Simulation summary

Formula & Space group & System & experiment & Method & Remark & Result \\
\hline
ZrO3 & Cmcm & at 4.5 GPa & - & B1WC & - & calculated E$_{g}$ 4.37 eV \\
cubic perovskite BaFeO$_{3}$ & - & -1.2% uniaxial strain along [111] & - & optPBE-vdW & - & DOS within ~0.2 eV of E$_{F}$ 0.249 states/eV per atom; spin polarisation near the Fermi level -22.84 %; largest local magnetic moment (spin contribution) 2.838 μB; strain energy 1.592 meV atom⁻¹; uniaxial stress σ (positive in tension) -3.274 GPa \\
ScSbSeTe2 & R-3m & - & - & mBEEF & doubtful: it includes the strain energy of another functional's geometry & formation energy -0.79 eV atom⁻¹ \\
YTaGa & P4/nmm & - & - & HSE06 hybrid DFT & - & formation energy -0.46 eV atom⁻¹ \\
Ti2Ta3V3 & Immm & on the lattice of Ti2Ta3Nb3 & - & DFT-LDA & - & DOS within ~0.2 eV of E$_{F}$ 1.723 states/eV per atom \\
tetragonal TaRhAl$_{5}$ & P4/mmm, no. 123 & - & - & r2SCAN meta-GGA & - & bulk modulus B 140 GPa \\
orthorhombic Ba$_{4}$CuAuSi$_{6}$ & Fmm2, no. 42 & - & - & r2SCAN meta-GGA & - & average volume per atom 25.8 Å³ per atom \\
tetragonal Hf$_{3}$Mn$_{2}$Pd & P4/mmm, no. 123 & - & - & r2SCAN+rVV10 & doubtful: it includes the strain energy of another functional's geometry & formation energy -0.31 eV atom⁻¹ \\
tetragonal SrMnAlIn$_{2}$ & P4/mmm, no. 123 & - & - & PET-OMat-S (machine-learned potential) & not the ground state & average volume per atom 24.3 Å³ per atom \\
rhombohedral ThNF & R$\bar{3}$m, no. 166 & - & band gap 3.0 eV (approximate experimental value) & HSE06 hybrid DFT & - & calculated direct band gap 3.272 eV; hole effective mass (harmonic mean over directions) 0.985 m_0; shear modulus (VRH average) 67.22 GPa; Young's modulus E in the Hill approximation 174.3 GPa; C$_{11}$ 249.0 GPa; C$_{12}$ 113.6 GPa \\
orthorhombic VRh & Cmmm, no. 65 & -2% biaxial strain in the (001) plane & - & r2SCAN meta-GGA & - & maximum first-shell Rh–neighbour separation r$_{max}$ 2.850 Å; strain perpendicular to the (001) plane 1.690 % \\
thortveitite-type Sc$_{2}$Ge$_{2}$O$_{7}$ & C2/m, no. 12 & at 3 GPa & - & DFT (PBEsol) & - & calculated direct band gap 4.509 eV \\
rhombohedral GaCoF$_{6}$ & R$\bar{3}$, no. 148 & - & - & MS0 & - & magnetic moment 0.50 μB per atom \\
tetragonal Y$_{2}$IrZn & P4/mmm, no. 123 & - & - & r2SCAN+rVV10 & - & DOS within ~0.2 eV of E$_{F}$ 0.592 states/eV per atom \\
monoclinic MnPtO$_{4}$ & C2/m, no. 12 & - & - & r2SCAN+D3(BJ) & - & density 7.790 g/cm3; average nearest-neighbor distance 1.935 Å; lattice parameter along the a axis 10.06 Å; unit-cell parameter b 2.989 Å; c-axis length 5.189 Å; lattice parameter β (conventional cell) 120.8 degrees \\
tetragonal Mn$_{2}$HgS$_{2}$Te & I$\bar{4}$m2, no. 119 & - & - & HSE06 hybrid DFT & not the ground state; doubtful: it includes the strain energy of another functional's geometry & formation energy -0.64 eV atom⁻¹ \\
orthorhombic Fe$_{2}$CoPt$_{3}$ & Cmmm, no. 65 & - & - & EAM (force field) & - & minimum optical phonon frequency ω$_{min}$ at the Γ point (imaginary modes negative) 72.21 1/cm \\
tetragonal RuIn$_{3}$ & P4$_{2}$/mnm, no. 136 & +0.5% uniaxial strain along [100] & - & DFT (PBEsol) & - & calculated E$_{g}$ 0.17 eV \\
orthorhombic Y$_{5}$ScFe$_{2}$O$_{2}$ & Amm2, no. 38 & - & - & HSE06 hybrid DFT & doubtful: the cell isn't fully relaxed & average volume per atom 20.3 Å³ per atom \\
hexagonal Ti$_{2}$PSn & P6$_{3}$/mmc, no. 194 & - & - & DFT (PBEsol) & without LO-TO splitting & highest phonon wavenumber at q = 0 (without LO–TO splitting) 431 1/cm \\
tetragonal ZrRh$_{6}$Ga & P4/mmm, no. 123 & - & - & r2SCAN-L & doubtful: it includes the strain energy of another functional's geometry & formation energy -0.48 eV atom⁻¹ \\
MgCdGe & F-43m & - & - & r2SCAN meta-GGA & - & average volume per atom 22.0 Å³ per atom \\
monoclinic B$_{6}$As$_{5}$Sb & Cm, no. 8 & +2% biaxial strain in the (001) plane & - & DFT (PBEsol) & - & average volume per atom 14.8 Å³ per atom \\
tetragonal FePdPt$_{2}$Ni$_{4}$ & P$\bar{4}$m2, no. 115 & at 3 GPa & - & r2SCAN meta-GGA & - & DOS within ~0.4 eV of E$_{F}$ 0.823 states/eV per atom; spin polarisation near the Fermi level -65.19 %; largest local magnetic moment (spin contribution) 3.204 μB \\